Calculated properties

* Sc2SnTe4 (C2/m): TASK calculated band gap Eg 0.44 eV
* Cu2BeGeS4 (I-42m): hybrid DFT (HSE06) calculated band gap Eg 1.65 eV
* Sr2Ge3O8 (C2/m): r2SCAN+rVV10 calculated band gap Eg 3.50 eV
* Mg2Ge2As3P (C2): DD-RSH-CAM with spin-orbit coupling calculated band gap Eg 1.87 eV
* A15 Nb3Ir: DFT (r2SCAN) calculated band gap Eg 0.00 eV; vs experimental value: band gap 0 eV (a metal, no gap)
* NaSn3 (Pm-3m): DFT (r2SCAN) calculated band gap Eg 0.00 eV
* CaMg2Sb2 (P-3m1): an optimally tuned hybrid with spin-orbit coupling calculated band gap Eg 1.39 eV
* BiSn4Te3 (I4/mmm): r2SCAN+rVV10 calculated band gap Eg 0.00 eV
* Rb2Zn3SiP4 (C222): r2SCAN+rVV10 calculated band gap Eg 0.89 eV
* CaAlSiO4F (C2/c): evGW0 calculated band gap Eg 9.24 eV
* Cs2GeS3 (Cmce): hybrid DFT (HSE06) calculated band gap Eg 2.65 eV
* monoclinic AlNbO4 (C2/m): DD-RSH-CAM with spin-orbit coupling calculated band gap Eg 6.76 eV
* CsYTe4 (P4/nbm): hybrid DFT (HSE06) calculated band gap Eg 0.70 eV
* TlWSbO6 (Ima2): G0W0 with spin-orbit coupling calculated band gap Eg 4.80 eV
* SrIn2O4 (Fd-3m): hybrid DFT (HSE06) calculated band gap Eg 3.31 eV; vs experimental value: SrIn2O4 (orthorhombic, Pnma): band gap 3.8 eV (powder, UV-vis diffuse reflectance)
* In2BP3O12 (P63/m): r2SCANh calculated band gap Eg 5.89 eV
* half-Heusler ThPtSn: r2SCAN+rVV10 calculated band gap Eg 0.87 eV
* CaHfN2 (R-3m): hybrid DFT (HSE06) calculated band gap Eg 1.46 eV
* CsAs2Te4 (P1): r2SCAN+rVV10 calculated band gap Eg 0.78 eV
* Sc2MoO6 (P321): hybrid DFT (HSE06) calculated band gap Eg 3.66 eV
* Cu8GeS6 (Pmn21): hybrid DFT (HSE06) calculated band gap Eg 1.81 eV
* In6ReO12 (R-3): DFT (r2SCAN) calculated band gap Eg 0.23 eV
* NaLiS (P4/nmm): HSE06+D3 calculated band gap Eg 4.71 eV
* Pb(BF4)Cl (Pmn21): hybrid DFT (HSE06) calculated band gap Eg 5.68 eV